Hf3As [C2/c] / r2SCAN meta-GGA / atomic volume 19.9 Å3/atom; vs lab value: volume 19.83 Å³/atom (diffraction)
Zn3Al2Se6 [C2] / HSE06 hybrid DFT / enthalpy of formation -0.93 eV atom⁻¹
Mg4 O16 Os1 Ti5 [P1, no. 1] / r2SCAN meta-GGA / maximum on-site magnetic moment 0.95 μB / magnetisation μ<sub>0M</sub> 0.00 T / ferromagnetic stabilization energy relative to the lowest competing magnetic order -15 meV per magnetic atom
Fe1 N24 Si17 [Pm, no. 6] / r2SCAN meta-GGA / enthalpy of formation -1.17 eV atom⁻¹
Nb3Sb [Pm-3n] / r2SCAN meta-GGA / bulk elastic modulus 180 GPa
tungstenite (WS<sub>2</sub>) [P6<sub>3</sub>/mmc, no. 194] / r2SCAN+rVV10 / density 7.58 g/cm3 / energy above the convex hull of competing phases -916 meV per atom / cohesive energy (E<sub>coh</sub>) 5.77 eV atom⁻¹; vs lab value: density 7.5 g/cm³ (tungstenite, hexagonal, 283 K), cohesive energy 5.71 eV per atom (heats of formation)
Sc3S4 [I4/mmm] / r2SCAN meta-GGA / enthalpy of formation -2.17 eV atom⁻¹
CuV2O6 [P-1], (101) surface / r2SCAN+U / adsorption energy of H<sub>2</sub>O at a cation site -0.80 eV / adsorption energy of NH<sub>3</sub> at a cation site -1.10 eV / cation-site adsorption energy of H<sub>2</sub>O relative to that of NH<sub>3</sub> 0.30 eV
La1 Pd6 Zr1 [P4/mmm, no. 123] / r2SCAN meta-GGA / mean energy for a set of vacant lattice sites 1.19 eV
S4 Sr1 Tm2 [Pnma, no. 62] / r2SCAN meta-GGA / density 5.53 g/cm3 / energy above the convex hull of competing phases -49 meV per atom; vs lab value: density 5.58 g/cm³ (CaFe2O4 type, X-ray density)
Ba24 Ga1 O40 V7 [I-4m2, no. 119] / r2SCAN+U / enthalpy of formation -2.93 eV atom⁻¹
Al1 N1 O2 Zn2 [Cmc2<sub>1</sub>, no. 36], (010) surface / band alignment in G0W0 (on r2SCAN's bands) / ionization energy (G0W0) 7.65 eV / depth of the G0W0 quasiparticle conduction band edge below the vacuum level 3.73 eV
B2 Fe5 Y1 [P4/mmm, no. 123] / r2SCAN meta-GGA / density 6.42 g/cm3 / energy above the convex hull of competing phases 371 meV per atom / cohesive energy (E<sub>coh</sub>) 4.85 eV atom⁻¹ / N(E<sub>F</sub>) 0.36 per eV per atom
La15ScGa16O48 [R32] / HSE06 hybrid DFT / net magnetization 0.00 Bohr magnetons per atom
Al1 Tc1 [Cmmm, no. 65], no spin / r2SCAN meta-GGA / density 7.32 g/cm3 / cohesive energy (E<sub>coh</sub>) 5.26 eV atom⁻¹ / N(E<sub>F</sub>) 0.83 per eV per atom
Ag4 Se2 Te1 [P1, no. 1] / r2SCAN+rVV10 / atomic volume 22.4 Å3/atom